Compound	Space group	Case	Functional	Remark	Result	experimental value
PtSn3S8	P-3m1, No. 164	lattice parameters set to Sn3PtSe8 values	HSEsol	-	calculated energy band gap 0.98 eV	-
Pb3Sn3C4Ge2	P3m1, No. 156	under 1.5 GPa	rev-vdW-DF2	-	DOS within ~0.4 eV of E_F 0.212 states/eV per atom	-
bismuth oxyselenide	I4/mmm, No. 139	-	DFT (PBE)	-	formation energy -0.97 eV atom⁻¹	formation enthalpy = -437.7 kJ/mol, or -0.9072 eV/atom (298 K, temperature dependence of measured decomposition pressure)
GaAgSeS	I2_12_12_1, No. 24	-	DFT (r2SCAN)	-	unit cell dimension a 5.758 angstrom; cell parameter along the b axis 5.980 angstrom; c-axis length 10.71 angstrom; ρ_calc 5.197 g cm⁻³; mean nearest-neighbour (NN) spacing 2.389 angstrom	-
GeSi3C3Sn	P3m1, No. 156	under biaxial strain of +2.4% in the (11-20) plane	DFT (PBE)	-	unit cell dimension a 3.430 angstrom; c-axis length 11.86 angstrom; ρ_calc 4.363 g cm⁻³; mean nearest-neighbour (NN) spacing 2.020 angstrom; shortest Sn nearest-neighbour distance 2.142 angstrom; longest Sn–neighbour distance in the first coordination sphere 2.301 angstrom	-
Al3Ga4P7	R3m, No. 160	R3m atomic arrangement with 14% mixed pairs	PET-OMAD-S (machine-learned potential)	-	total energy minus that of the R3m configuration in which 29% of pairs are unlike -0.744 meV atom⁻¹	-
BeNaCsF4	P6_3, No. 173	-	DFT (r2SCAN)	doubtful	mean nearest-neighbour (NN) spacing 1.859 angstrom; unit cell dimension a 5.539 angstrom	-
VTiGe2Si2	C2, No. 5	-	DFT (r2SCAN)	-	atomic volume 14.2 Å^3/atom	-
TiNb3Mo2C3	P3m1	-	DFT (r2SCAN)	-	formation energy -0.51 eV atom⁻¹	-
6H-SiC	P63mc	started as P63mc	DFT (PBE)	-	C33 531.5 GPa; C44 158.6 GPa	C33 = 553 GPa (6-layer polytype, single crystal, 300 K), C44 = 168 GPa (6H, single crystal, 298 K, mixed polytype specimen, predominantly 6H)
GeSi2	Cm, No. 8	uniaxial [001] strain of -0.75%	DFT (PBE)	-	atomic volume 21.4 Å^3/atom	-
GaScY2N4	R-3m, No. 166	lattice parameters set to Y2ScInN4 values	vdW-DF-cx	-	calculated energy band gap 0.69 eV	-
ZrNbSi2	Pmc21	-	MACE-MPA-0 (machine-learned potential)	-	atomic volume 16.5 Å^3/atom	-
AlCr2B2	Cmmm, No. 65	-	revPBE	-	calculated energy band gap 0.00 eV	-
TiNbGe2	Amm2	+0.75% biaxial strain in the (100) plane	DFT (LDA)	doubtful: it includes the strain energy of another functional's geometry	strain energy per atom 3.565 meV atom⁻¹	-
TiZrS4	P-4m2, No. 115	-	rSCAN	-	calculated E_g^dir 0.577 eV	-
MoWS4	-	nanosheet, +1% uniaxial strain along the shortest lattice vector	DFT (PBEsol)	-	unit cell dimension a 3.175 angstrom; cell parameter along the b axis 5.434 angstrom; mean nearest-neighbour (NN) spacing 2.392 angstrom; vertical height h between the lowest and highest atoms 3.117 angstrom; shortest Mo nearest-neighbour distance 2.395 angstrom; longest Mo–neighbour distance in the first coordination sphere 2.399 angstrom	-
alpha-quartz silica	-	-	rSCAN	-	calculated E_g^dir 6.487 eV	SiO2 (P42/mnm): optical gap = 8.75 eV (single crystal, 290 K, optical absorption threshold)
CuAu-ordered InGaSb2	P-4m2	-	DFT (PBE)	-	unit cell dimension a 4.537 angstrom; c-axis length 6.450 angstrom; ρ_calc 5.355 g cm⁻³; mean nearest-neighbour (NN) spacing 2.753 angstrom	-
SiGe	Imm2	-	DFT (PBE)	-	formation energy 0.02 eV atom⁻¹	-
rock salt barium selenide	-	under 1.5 GPa	HSE06@PBE	-	calculated energy band gap 2.75 eV	BaSe (NaCl type, Fm-3m) at ambient pressure: band gap = 3.42 eV (single crystal, 2 K, indirect, X conduction band to Gamma valence band)
Cd2SeTe	P3m1, No. 156	-	PET-MAD-S 1.6 (machine-learned potential)	-	formation energy -0.65 eV atom⁻¹	-
AlHf6SiC4	P-6m2, No. 187	-	TPSS	-	DOS within ~0.4 eV of E_F 0.261 states/eV per atom	-
TaHfC2	P4/mmm, No. 123	-	DFT (PBEsol)	-	atomic volume 11.6 Å^3/atom	-